Simulation summary

## maslovite (BiPtTe), substitutional W on the Bi site (WBi), x_W = 25%
DFT-r2SCAN results
average DOS within approximately ±0.4 eV of the Fermi level: 0.620 states/eV per atom

## Cu (copper), thin (0001)-oriented layer, around 14 angstroms thick, outermost copper swapped out for cobalt
DFT-PBEsol results
work function: 5.28 eV

## Ga2NP (space group R3m), (11-20) surface, 7.1 Å film
DFT-PBE results
valence band maximum below the vacuum level: 5.31 eV

## ZnMg6O7 (space group No. 12), neutral Mg vacancy (VMg) (site 3 of 3), periodic cell with 42 atoms
DFT-PBEsol results
net spin magnetisation per cell: 2 Bohr magnetons
maximum spin magnetic moment on a single atom: 0.236 Bohr magnetons

## PbBaSrF6 (space group No. 156)
DFT-PBEsol results
polycrystalline shear modulus in the Voigt-Reuss-Hill approximation: 26.75 GPa
Young's modulus (Voigt–Reuss–Hill average): 71.08 GPa
max. Γ phonon freq. (computed cell): 322.7 1/cm
ΔE_mix vs. P-3m1 SrBa2F6 and P-3m1 SrPb2F6: 2.124 meV atom⁻¹
isotropic Poisson ratio (VRH): 0.328
polycrystalline longitudinal elastic wave velocity vl: 4.255 km/s

## β-gallium selenide (space group No. 194)
DFT-HSE06 results
calculated VBM–CBM gap: 1.72 eV
observed: band gap 2.0 eV

## AlGa5P3As3 (space group No. 6), neutral P vacancy (VP) (site 1 of 3), 24-atom supercell, elemental reference states
DFT-PBE results
remark: doubtful: it includes the strain energy of another functional's geometry
formation enthalpy: 2.73 eV

## MgAl2S2Se2 (space group R-3m), I substituting for Se, under -2.4% of biaxial strain in the (0001) plane (on the ordered crystal's own axes), 25% I
PBE+D3(BJ) results
lattice constant a: 3.694 angstrom
c-axis lattice parameter: 38.23 angstrom
avg. dopant–NN distance (3 neighbors): 2.822 angstrom
relative change in volume per atom: 1.129 %